DFT (r2SCAN) run on Mg2SnTe4 [I-42m] finished: calculated band gap = 1.28 eV
PET-OMat-S (machine-learned potential) run on intermetallic ZrNb3Co [R3m] finished: lowest optical phonon at the zone centre (negative if imaginary) = 144.1 cm⁻¹
PET-OMat-S (machine-learned potential) run on SrPdNiBiSb [P4/nmm] finished: volume = 23.3 Å³ per atom
optB88-vdW run on Na3PSe4 [Pmn21] finished: hole mass (harmonic mean over directions) = 1.894 m_e
TASK run on Cs2LiYI6 (cesium lithium yttrium iodide) [Fm-3m], uniaxially strained by +2% along [110] (remark: doubtful) finished: hole mass (harmonic mean over directions) = 1.056 m_e
r2SCAN+rVV10 run on MnGeI4 [C2/m] finished: hole mass (harmonic mean over directions) = 0.723 m_e, shear modulus (Hill average) = 10.39 GPa, Young's modulus (Hill average) = 26.25 GPa, largest spin moment on one atom = 4.632 μB, Poisson's ratio (Hill average) = 0.264
optB86b-vdW run on intermetallic Co7Sn [Fm-3m] finished: net magnetic moment = 1.24 μB per atom
SevenNet-0 (machine-learned potential) run on Sr2IrO4 (strontium iridium oxide) [P4/mmm] finished: volume = 17.0 Å³ per atom [lab value: Sr2IrO4 (I41/acd): volume = 13.89 Å³/atom (diffraction)]